Calculated properties

[LDA] double perovskite Ba2NiOsO6: net spin moment = 0.34 Bohr magnetons per atom [experiment: Ba2NiOsO6 (P-3m1): saturation moment per atom 0.071 μB (powder, 5 K, SQUID isothermal magnetization)]